PBEsol+U predicts that the (100) U₃O₈ surface in Cmmm, No. 65 (10.4-Å-thick slab) (remark: doubtful) has an electronic density of states near the Fermi level (within about 0.2 eV) of 0.111 states/eV per atom and a spin polarization near EF of 99.93 %. HSE06 predicts that Cl substituting for S (3-fold site) in Cs2PbZn2S4 in C2/m (1 in 12) (remark: doubtful: it includes the strain energy of another functional's geometry) has a substitution energy E_sub of 0.84 eV. HSE06 predicts that the (101̄0) La₆In₂Sb surface in P6̄2m, No. 189 (15.1-Å-thick slab) (remark: doubtful: it includes the strain energy of another functional's geometry) has a surface energy per unit area of 0.90 J m-2. GGA-PBEsol predicts that As substituting for Pt in L12 FePt3 in Pm-3m (1 in 24) (remark: not the ground state) has an electronic density of states near the Fermi level (within about 0.4 eV) of 1.076 states/eV per atom, a spin polarization near EF of -46.80 %, a cell spin magnetic moment of 33.64 μB and a highest spin moment of any atom of 3.271 μB. HSE06 predicts that the (100) surface of LaVNiP2 in I-4m2 (3.8 Å film) has a highest spin moment of any atom of 2.099 μB. LDA predicts that the neutral Li vacancy in RbLiBr₂ in Immm, No. 71 (40-atom host supercell) has a cell spin magnetic moment of 1 μB and a highest spin moment of any atom of 0.303 μB. TM gives D03 Fe₃Ga in Fm3̄m, No. 225 an electronic density of states near the Fermi level (within about 0.4 eV) of 0.923 states/eV per atom, a spin polarization near EF of -36.57 % and a highest spin moment of any atom of 2.335 μB. Experimentally, it has an ordered moment of 1.7 μB (for Fe). HSE06+D3(BJ) gives a neutral Se vacancy (site 2 of 4) in TaSn2S2Se4 in P3m1 (36-atom cell, from the pure elements) (remark: doubtful: it includes the strain energy of another functional's geometry) a defect formation enthalpy ΔHf of 1.91 eV.